Computed values

crystal, space group, case, observed, functional, remark, result
AuAlSi2, #166, -, -, r2SCAN, -, enthalpy of formation -0.1 eV/atom
Co7H, R-3m, -, -, r2SCAN, -, maximum local moment m_max 1.98 μ_B; magnetization 1.66 T; modulus of the electron spin polarization P(EF) 58 %; FM stabilisation energy against the most favourable competing order -8 meV per magnetic atom
HfNbMn3Ge, #186, -, -, r2SCAN, -, net magnetic moment μ 0.0 Bohr magnetons per atom
chalcopyrite BeGeN2, -, -, "BeGeN2 (Pmc21): band gap = 4.9 eV (powder, diffuse reflectance)", HSE06, -, theoretical Eg (direct) 4.52 eV
Ti4MnCo3, Im-3m, -, -, r2SCAN, -, average volume per atom 13 Å^3/atom
Cr3BS6, R-3, -, -, r²SCAN+rVV10, -, average volume per atom 17 Å^3/atom
SnS6, #2, -, -, the RPA on formation and cohesion (on r²SCAN's orbitals), from white Sn, RPA-calculated E_form -0.20 eV/atom
Be6AsP3, #164, (11-21) facet, -, r2SCAN, -, surface formation energy 0.5 J m⁻²